PET-OMAD-S (machine-learned potential) predicts that HfZr2CN2 [P3m1] has a formation energy of -1.68 eV per atom.

DFT (PBE) gives ordered W0.375Mo0.625N [Cm] (+1% uniaxial strain along [001]) a maximum distance from Mo to its first-shell neighbors of 2.275 angstrom and a mean transverse strain ε_trans of -0.334 %.

PBE+D3(BJ) gives ordered SnS1.25Se0.75 [Pm] a volume of 23.7 Å³ per atom.

DFT (PBEsol) gives ordered Ga0.5Al1.5O3 [R-3] a modulus of rigidity (Hill average) of 111.2 GPa, a Young's modulus E in the Hill approximation of 278.5 GPa, an elastic stiffness coefficient c11 of 425.8 GPa, an elastic stiffness coefficient c12 of 120.8 GPa and an elastic stiffness coefficient c13 of 77.93 GPa.

SevenNet-l3i5 (machine-learned potential) gives C3HfTi2 [C2/m] a volume of 11.0 Å³ per atom.

DFT (PBEsol) predicts that NbSi4Ta2Zr [Pmmm] has a DOS within ~0.2 eV of EF of 0.436 states/eV per atom.

DFT (PBE) gives CdPbTi2 [Pmmm] (+0.75% biaxial strain in the (001) plane) a min. optical phonon freq. at Γ (imag. as negative) of 63.50 cm^-1.

When CuCl (sphalerite, F-43m) is measured, the bulk modulus is 39.3 GPa. PBEsol+U predicts that wurtzite CuCl [P63mc] has a B0 of 54 GPa.

DFT (PBEsol) predicts that ordered In0.5Ga0.5Sb [P3m1] has a B0 of 46 GPa.

DFT (PBEsol) predicts that FeLiS2 [C2/m] (-1.5% biaxial strain in the (001) plane) has a net spin moment of 0.00 μB per atom.

HSE06@PBE predicts that an ultrathin sheet of HfS2 has a CBM depth below vacuum of 4.75 eV.

PET-OMat-S (machine-learned potential) predicts that TiWGa6 [C2/m] has a formation energy of -0.13 eV per atom.

SevenNet-0 (machine-learned potential) gives ordered W0.4Mo0.6 [C2/m] (-1.5% uniaxial strain along [100]) a strain energy per atom of 1.099 meV/atom and a uniaxial stress (tension positive) of -1.587 GPa.

SevenNet-l3i5 (machine-learned potential) predicts that GeIn2O7Si [Cm] (-1.2% biaxial strain in the (010) plane) has a volume of 12.8 Å³ per atom.

DFT (PBE) predicts that CrCsP2Se7 [C2] (+0.5% uniaxial strain along [100]) has a maximum site-projected spin moment of 2.845 Bohr magnetons, a strain energy per atom of 0.111 meV/atom and a uniaxial stress (tension positive) of 0.217 GPa.

GLLB-SC predicts that ordered Ga0.75Al0.25N [P3m1] (+0.5% biaxial strain in the (0001) plane) has an effective mass of electrons of 0.23 m_e.

DFT-LDA gives MoNbS3Se [P3m1] (at 6 GPa) a DOS within ~0.2 eV of EF of 0.419 states/eV per atom.

DFT (PBEsol) predicts that CaN2Zn2 [P2/m] (on the lattice of SrZn2N2) (remark: doubtful: the average over energy may be far from the value at the Fermi level itself, and can even change the other way) has a DOS within ~0.2 eV of EF of 0.169 states/eV per atom.

PET-OMAD-S (machine-learned potential) gives ordered CaS0.5Se0.5 [P-6m2] a volume of 29.2 Å³ per atom.

DFT (PBEsol) predicts that Br3CsCu2 [Cmcm] (at 1 GPa) has a maximum distance from Cu to its first-shell neighbors of 2.779 angstrom and a volumetric strain of -8.714 %.

Experiment gives GaSb (P63mc) a band gap of 0.84 eV (nanostructure, monochromated valence EELS onset). HSE06 hybrid DFT predicts that 2H-GaSb has a computed energy gap of 0.27 eV.

As measured, unstrained O3SrTi (Pm-3m) has a volume of 11.91 Å³/atom (diffraction). DFT (PBE) predicts that O3SrTi [Amm2] (+3% uniaxial strain along [001]) has a volume of 12.6 Å³ per atom.

SevenNet-0 (machine-learned potential) predicts that GaInO6Sc2 [Cm] has a volume of 13.1 Å³ per atom.

DFT (PBE) predicts that MgCdZn2S4 [Pm] has an average distance from the S site to its 4 nearest neighbors of 2.438 angstrom.

rVV10 gives S2W [P6_3/mmc] (on the lattice of WSe2) a min. optical phonon freq. at Γ (imag. as negative) of 11.91 cm^-1.

In experiments on GaInO3 (β-Ga2O3 type, C2/m), the band gap is 3.3 eV (approximate). HSE06@PBE predicts that GaInO3 [R3c] has a computed Eg^dir of 3.000 eV.

r2SCAN meta-GGA predicts that Cd6Mg2S3Se5 [Cm] (-1% biaxial strain in the (001) plane) has a hole effective mass mh* harmonically averaged over directions of 0.423 m_e, a strain energy per atom of 1.320 meV/atom and an avg. in-plane stress (+ = tension) of -0.698 GPa.

r2SCAN meta-GGA gives L12 LaSn3 (+1.5% uniaxial strain along [001]) (remark: doubtful) a DOS within ~0.2 eV of EF of 0.568 states/eV per atom and a Fermi-surface average of vF of 6.456 10⁵ m/s.

DFT-LDA gives O4VW [Cmmm] (+1% biaxial strain in the (001) plane) a volume of 10.1 Å³ per atom.

SevenNet-0 (machine-learned potential) gives Sr2PbNbO6 [P4/mmm] a min. optical phonon freq. at Γ (imag. as negative) of -171.3 cm^-1.

PET-OMat-S (machine-learned potential) gives ordered GeS0.5Te0.5 [Pm] a volume of 26.7 Å³ per atom.

DFT (PBE) gives AgCrSe2 [R-3m] (remark: doubtful) a DOS within ~0.2 eV of EF of 0.100 states/eV per atom and a spin polarization around the Fermi energy of 90.15 %.